When orthorhombic SrIn (Cmcm, No. 63) is calculated with DFT-r2SCAN, the bulk modulus is 29 GPa.
When TiNi27Si26 (Pm-3m) is calculated with DFT-r2SCAN, the enthalpy of formation is -0.27 eV/atom.
We ran DFT-r2SCAN on orthorhombic Ti₆AlC₄ (100) (Pmma, No. 51) and found that its surface energy is 2.13 J/m².
We ran r²SCAN+D4 on rhombohedral As₄S₃ (R3̄m, No. 166) and found that its average volume per atom is 21.8 Å³ per atom. Measurements on As4S3 (Pnma) find a volume of 26.28 Å³/atom (diffraction).